Simulation summary

formula; functional; result; experimental value
fcc H2Y; HSE06+D3; V/N 11.2 Å³ per atom; volume 11.71 Å³/atom (diffraction)
bixbyite O3Sc2; r2SCANh; static relative permittivity 14.7; static permittivity 14 (bixbyite)
defect chalcopyrite CdGa2S4; PBE; "lattice parameter along the a axis 5.644 Å; c-axis length 10.367 Å"; a = 5.577, c = 10.08 Å (thiogallate)
Heusler AlHfPd2; r2SCAN; V/N 16.2 Å³ per atom; -